DFT results

* orthorhombic ordered MgSe0.125Te0.875 [Fmm2, #42], +0.75% equibiaxial strain in (100): DD-RSH-CAM computed bandgap energy 3.4 eV
* orthorhombic TiMoGe [Pnma, #62]: rev-vdW-DF2 computed bandgap energy 0.0 eV
* hexagonal Sr2PtCu [P6_3/mmc, #194]: r2SCAN meta-GGA computed bandgap energy 0.0 eV
* triclinic InScBrI3 [P1, #1]: r2SCAN0+SOC computed bandgap energy 3.4 eV
* monoclinic WSeS [C2/m, #12], C2/m chemical order, 65% hetero-pairs: HSE06+D3 computed bandgap energy 1.6 eV; vs experiment: WSeS (P3m1): optical gap = 1.89 eV (film, 1 layer, 4 K, reflectance contrast and photoluminescence)
* cubic Sr2ZrTaO6 [Fm-3m, #225], keeping the Ba2ZrTaO6 lattice: DFT (PBEsol) computed bandgap energy 0.0 eV
* monoclinic HfMo2SnS8 [P2/m, #10], external pressure of 4 GPa: HSE06 hybrid DFT computed bandgap energy 0.0 eV
* tetragonal Y2Pt5Si2 [P4/mmm, #123]: vdW-DF3-opt2 computed bandgap energy 0.0 eV
* N [Pa-3]: HSEsol computed bandgap energy 9.3 eV; vs experiment: N2 (Pa-3): optical gap = 8.5 eV (film, 6 K, VUV absorption)
* rhombohedral LiIrGe2O6 [R3, #146]: DFT (PBEsol) (remark: doubtful: the gap is so narrow that the bands may be crossed or inverted) computed bandgap energy 0.1 eV
* orthorhombic KAlO2, -1.6% equibiaxial strain in (001): r2SCAN+rVV10 computed bandgap energy 5.1 eV
* rhombohedral CaSrPBr [R3m, #160]: DSH computed bandgap energy 2.8 eV